DFT results

ScNH3Cl3 (space group No. 2) by DFT-HSE06 => high-frequency dielectric constant ε∞ 2.86, RI 1.69, birefringence Δn 0.083, sub-bandgap reflectance 0.066, αe 12.1 Å³ per formula unit
Na3SmBr6 (space group R-3) by r²SCAN and r²SCAN+rVV10 => high-frequency dielectric constant ε∞ 2.94, lattice contribution to the static dielectric constant 3.48, RI 1.71, birefringence Δn 0.046, sub-bandgap reflectance 0.069, αe 29.1 Å³ per formula unit
Sn2SrO3 (space group No. 54) by r²SCAN and r²SCAN+rVV10 => high-frequency dielectric constant ε∞ 3.92, RI 1.98, birefringence Δn 0.177, sub-bandgap reflectance 0.108, αe 15.9 Å³ per formula unit, frequency of the highest polar LO mode 567 cm⁻¹
Na3CoC2O6Cl (space group No. 203) by r²SCAN+U and HSE06 => high-frequency dielectric constant ε∞ 2.45, lattice contribution to the static dielectric constant 3.36, RI 1.56, birefringence Δn 0.000, sub-bandgap reflectance 0.048, αe 13.3 Å³ per formula unit
ScGeSbO6 (space group P42nm) by DFT-HSE06 => high-frequency dielectric constant ε∞ 3.97, RI 1.99, birefringence Δn 0.102, sub-bandgap reflectance 0.110, αe 11.7 Å³ per formula unit
SrTiTeO6 (space group P-31c) by DFT-HSE06 => high-frequency dielectric constant ε∞ 3.53, RI 1.88, birefringence Δn 0.270, sub-bandgap reflectance 0.093, αe 13.7 Å³ per formula unit
MgSe (space group No. 160) by r²SCAN and r²SCAN+rVV10 => high-frequency dielectric constant ε∞ 4.24, lattice contribution to the static dielectric constant 2.41, RI 2.06, birefringence Δn 0.014, sub-bandgap reflectance 0.120, αe 6.46 Å³ per formula unit [experiment: MgSe (phase not stated): refractive index = 2.44 (at 589 nm); MgSe (rock-salt, Fm-3m): electronic permittivity = 5.95]
BiYOS2 (space group No. 129) by DFT-HSE06 => high-frequency dielectric constant ε∞ 11.4, RI 3.37, birefringence Δn 1.232, sub-bandgap reflectance 0.294, αe 19.7 Å³ per formula unit
zircon-type VTbO4 by DFT-r2SCAN => high-frequency dielectric constant ε∞ 3.98, lattice contribution to the static dielectric constant 6.90, RI 2.00, birefringence Δn 0.193, sub-bandgap reflectance 0.110, αe 9.59 Å³ per formula unit
ZrBaN2 (space group No. 129) by DFT-r2SCAN => high-frequency dielectric constant ε∞ 6.78, lattice contribution to the static dielectric constant 23.2, RI 2.60, birefringence Δn 0.045, sub-bandgap reflectance 0.198, αe 11.5 Å³ per formula unit
Zr2N2Se (space group No. 194) by DFT-r2SCAN => high-frequency dielectric constant ε∞ 9.33, lattice contribution to the static dielectric constant 13.6, RI 3.06, birefringence Δn 0.095, sub-bandgap reflectance 0.257, αe 13.4 Å³ per formula unit
VTaMg2O6 (space group No. 146) by DFT-HSE06 => high-frequency dielectric constant ε∞ 4.14, RI 2.04, birefringence Δn 0.016, sub-bandgap reflectance 0.116, αe 12.9 Å³ per formula unit
defect chalcopyrite Al2ZnSe4 by DFT-HSE06 => high-frequency dielectric constant ε∞ 5.50, RI 2.35, birefringence Δn 0.007, sub-bandgap reflectance 0.162, αe 24.3 Å³ per formula unit
Y2S3 (space group No. 62) by DFT-r2SCAN => high-frequency dielectric constant ε∞ 7.17, lattice contribution to the static dielectric constant 10.0, RI 2.68, birefringence Δn 0.087, sub-bandgap reflectance 0.208, αe 17.4 Å³ per formula unit [experiment: Y2S3 (P21/m): refractive index = 2.61 (at 589 nm, only one index listed)]
AgAsO2 (space group No. 5) by DFT-HSE06 => high-frequency dielectric constant ε∞ 3.75, RI 1.94, birefringence Δn 0.091, sub-bandgap reflectance 0.102, αe 7.62 Å³ per formula unit
CaV2O6 (space group C2/c) by DFT-HSE06 => high-frequency dielectric constant ε∞ 3.16, RI 1.78, birefringence Δn 0.183, sub-bandgap reflectance 0.078, αe 14.4 Å³ per formula unit
BaC2O2N2 (space group R-3c) by DFT-HSE06 => high-frequency dielectric constant ε∞ 2.95, RI 1.72, birefringence Δn 0.289, sub-bandgap reflectance 0.070, αe 9.28 Å³ per formula unit
RbAuO (space group I4/mmm) by DFT-HSE06 => high-frequency dielectric constant ε∞ 3.48, RI 1.87, birefringence Δn 0.217, sub-bandgap reflectance 0.091, αe 7.81 Å³ per formula unit
monoclinic HfO2 (space group No. 14) by DFT-r2SCAN => high-frequency dielectric constant ε∞ 4.54, lattice contribution to the static dielectric constant 13.1, RI 2.13, birefringence Δn 0.083, sub-bandgap reflectance 0.130, αe 4.47 Å³ per formula unit [experiment: HfO2 (monoclinic, P21/c): refractive index = 2.01 (film, at 550 nm, spectroscopic ellipsometry); HfO2 (phase not stated): electronic permittivity = 4 (from refractive index squared)]
alpha-Co2P2O7 (space group No. 14) by r²SCAN+U and HSE06 => high-frequency dielectric constant ε∞ 3.01, lattice contribution to the static dielectric constant 4.45, RI 1.73, birefringence Δn 0.045, sub-bandgap reflectance 0.072, αe 11.6 Å³ per formula unit
MnBO3 (space group No. 15) by r²SCAN+U and HSE06 => high-frequency dielectric constant ε∞ 4.40, lattice contribution to the static dielectric constant 5.33, RI 2.10, birefringence Δn 0.339, sub-bandgap reflectance 0.126, αe 5.81 Å³ per formula unit
WO3 (space group P63cm) by DFT-r2SCAN (remark: has imaginary modes) => high-frequency dielectric constant ε∞ 4.74, RI 2.18, birefringence Δn 0.060, sub-bandgap reflectance 0.137, αe 8.00 Å³ per formula unit, frequency of the highest polar LO mode 1055 cm⁻¹ [experiment: WO3 (P21/c): electronic permittivity = 5 (300 K), refractive index = 2.3, size of the birefringence = 0.42 (single crystal, 298 K, maximum birefringence, modified Chaulnes method)]
Ta2AgF12 (space group No. 2) by r²SCAN+rVV10 and HSE06 => high-frequency dielectric constant ε∞ 2.36, lattice contribution to the static dielectric constant 3.52, RI 1.54, birefringence Δn 0.084, sub-bandgap reflectance 0.045, αe 15.6 Å³ per formula unit
CoGeTe3 (space group No. 148) by r²SCAN and r²SCAN+rVV10 => high-frequency dielectric constant ε∞ 17.6, lattice contribution to the static dielectric constant 0.79, RI 4.20, birefringence Δn 1.319, sub-bandgap reflectance 0.379, αe 26.0 Å³ per formula unit
half-Heusler PtTbSb by DFT-HSE06 => high-frequency dielectric constant ε∞ 15.7, RI 3.97, birefringence Δn 0.000, sub-bandgap reflectance 0.357, αe 14.2 Å³ per formula unit
W3Dy2O12 (space group No. 15) by DFT-HSE06 => high-frequency dielectric constant ε∞ 3.71, RI 1.93, birefringence Δn 0.040, sub-bandgap reflectance 0.100, αe 25.8 Å³ per formula unit
Sr2LaRhO6 (space group P21/c) by PBEsol+U => high-frequency dielectric constant ε∞ 12.2, lattice contribution to the static dielectric constant 18.6, RI 3.50, birefringence Δn 0.580, sub-bandgap reflectance 0.308, αe 27.1 Å³ per formula unit
ZnBeTe2 (space group P-4m2) by r²SCAN and r²SCAN+rVV10 => high-frequency dielectric constant ε∞ 7.36, lattice contribution to the static dielectric constant 1.98, RI 2.71, birefringence Δn 0.016, sub-bandgap reflectance 0.213, αe 16.3 Å³ per formula unit
Cu2SiO3 (space group No. 44) by DFT-r2SCAN (remark: has imaginary modes) => high-frequency dielectric constant ε∞ 4.64, RI 2.15, birefringence Δn 0.178, sub-bandgap reflectance 0.134, αe 8.69 Å³ per formula unit, frequency of the highest polar LO mode 1040 cm⁻¹
In2SrS4 (space group No. 66) by r²SCAN and r²SCAN+rVV10 => high-frequency dielectric constant ε∞ 5.20, lattice contribution to the static dielectric constant 4.66, RI 2.28, birefringence Δn 0.295, sub-bandgap reflectance 0.152, αe 25.0 Å³ per formula unit
PdCuRbF5 (space group No. 62) by r²SCAN and HSE06 => high-frequency dielectric constant ε∞ 2.51, lattice contribution to the static dielectric constant 3.17, RI 1.59, birefringence Δn 0.084, sub-bandgap reflectance 0.051, αe 9.67 Å³ per formula unit
ZnCs2I4 (space group No. 62) by r²SCAN and r²SCAN+rVV10 => high-frequency dielectric constant ε∞ 3.31, lattice contribution to the static dielectric constant 4.86, RI 1.82, birefringence Δn 0.026, sub-bandgap reflectance 0.084, αe 32.8 Å³ per formula unit